First-principles data

LDA run on RhCo3 in P21/m finished: a-axis lattice constant = 5.875 angstrom, b = 2.528 angstrom, unit-cell parameter c = 5.899 angstrom, density = 10.62 g/cm^3, mean NN distance = 2.397 angstrom, conventional unit cell angle β = 93.73 degrees
PBE run on Mo2Ni6P3 in Pmmn finished: a-axis lattice constant = 3.526 angstrom, b = 12.89 angstrom, unit-cell parameter c = 5.674 angstrom
r²SCAN run on PdCoSi4 in R-3m, at 1.5 gigapascals finished: a-axis lattice constant = 3.853 angstrom, unit-cell parameter c = 19.49 angstrom, density = 5.523 g/cm^3, mean NN distance = 2.310 angstrom, mean bond length between the Pd site and its 8 nearest neighbours = 2.462 angstrom
PBE+D3(BJ) run on NbMoSe2S2 in P3m1 finished: a-axis lattice constant = 3.286 angstrom, unit-cell parameter c = 12.31 angstrom, density = 5.928 g/cm^3, mean NN distance = 2.475 angstrom, shortest Mo–neighbor distance in the first coordination shell = 2.418 angstrom, largest Mo–ligand distance in the first coordination shell = 2.539 angstrom
PBE run on lead metaantimonate in R-3m, at 3 gigapascals finished: a-axis lattice constant = 10.49 angstrom, unit-cell parameter c = 11.19 angstrom, density = 7.657 g/cm^3, mean NN distance = 2.056 angstrom, shortest Pb–neighbor distance in the first coordination shell = 2.413 angstrom, largest Pb–ligand distance in the first coordination shell = 2.803 angstrom
PBE run on strontium tin oxide in Imma finished: a-axis lattice constant = 5.778 angstrom, b = 8.138 angstrom, unit-cell parameter c = 5.822 angstrom, density = 6.170 g/cm^3, mean NN distance = 2.167 angstrom, shortest Sn–neighbor distance in the first coordination shell = 2.081 angstrom [experimental value: SrSnO3 (orthorhombic, Pnma): density = 6.56 g/cm³ (powder, X-ray density)]
PBE+D3(BJ) run on HfSSe in P2/m, uniaxial [001] strain of -0.5% finished: a-axis lattice constant = 5.961 angstrom, b = 3.661 angstrom, unit-cell parameter c = 6.288 angstrom, density = 7.008 g/cm^3, mean NN distance = 2.577 angstrom, shortest S–neighbor distance in the first coordination shell = 2.534 angstrom
PBE run on Re13FeB6 in P3m1 finished: a-axis lattice constant = 7.470 angstrom, unit-cell parameter c = 4.932 angstrom
r²SCAN run on Ta2WMoC4 in Amm2, -3% biaxial strain in the (010) plane finished: a-axis lattice constant = 2.883 angstrom, b = 5.771 angstrom, unit-cell parameter c = 10.01 angstrom, density = 13.76 g/cm^3, mean NN distance = 2.172 angstrom, shortest C–neighbor distance in the first coordination shell = 2.157 angstrom
PBE run on Cu2NiSn in Cmcm, -0.5% (001) biaxial strain finished: a-axis lattice constant = 5.342 angstrom, b = 9.571 angstrom, unit-cell parameter c = 4.351 angstrom, density = 9.092 g/cm^3, mean NN distance = 2.586 angstrom, shortest Ni–neighbor distance in the first coordination shell = 2.628 angstrom
LDA run on Fe2Co3Ni3 in P-4m2 finished: a-axis lattice constant = 3.462 angstrom, unit-cell parameter c = 6.806 angstrom, density = 9.456 g/cm^3, mean NN distance = 2.420 angstrom, shortest Co–neighbor distance in the first coordination shell = 2.419 angstrom, largest Co–ligand distance in the first coordination shell = 2.448 angstrom
r²SCAN run on PtBi2 in P31m, -1.5% biaxial strain in the (0001) plane finished: a-axis lattice constant = 6.529 angstrom, unit-cell parameter c = 6.477 angstrom, density = 12.77 g/cm^3, mean NN distance = 2.786 angstrom, shortest Bi–neighbor distance in the first coordination shell = 2.748 angstrom, largest Bi–ligand distance in the first coordination shell = 2.845 angstrom [experimental value: unstrained PtBi2 (pyrite, Pa-3): density = 13.526 g/cm³ (298 K); unstrained PtBi2 (trigonal layered, noncentrosymmetric P31m): a = 6.571, c = 6.171 Å (single crystal, single-crystal X-ray diffraction)]
rev-vdW-DF2 run on PtMoSe4 in P2/m, at 1 gigapascals finished: a-axis lattice constant = 5.390 angstrom, b = 3.526 angstrom, unit-cell parameter c = 6.557 angstrom, density = 8.089 g/cm^3, mean NN distance = 2.538 angstrom, mean bond length between the Se site and its 3 nearest neighbours = 2.546 angstrom
PBEsol run on GaAlO3 in Cm, -3% (001) biaxial strain finished: a-axis lattice constant = 11.68 angstrom, b = 2.894 angstrom, unit-cell parameter c = 5.859 angstrom, density = 5.001 g/cm^3, mean NN distance = 1.816 angstrom, shortest Ga–neighbor distance in the first coordination shell = 1.814 angstrom
PBE run on InAlSe3 in R-3c, at 6 GPa finished: a-axis lattice constant = 6.654 angstrom, unit-cell parameter c = 16.88 angstrom, density = 5.831 g/cm^3, mean NN distance = 2.513 angstrom, shortest Al–neighbor distance in the first coordination shell = 2.502 angstrom, largest Al–ligand distance in the first coordination shell = 2.502 angstrom
PBEsol run on CoB in Pnma, -3.6% uniaxial strain along [100] finished: a-axis lattice constant = 4.912 angstrom, b = 3.094 angstrom, unit-cell parameter c = 3.930 angstrom, density = 7.758 g/cm^3, mean NN distance = 1.953 angstrom, shortest B–neighbor distance in the first coordination shell = 1.871 angstrom [experimental value: CoB (Pnma): a = 5.243, b = 3.037, c = 3.948 Å (diffraction, on the paper's own axes); unstrained CoB (Pnma): density = 7.32 g/cm³ (theoretical density)]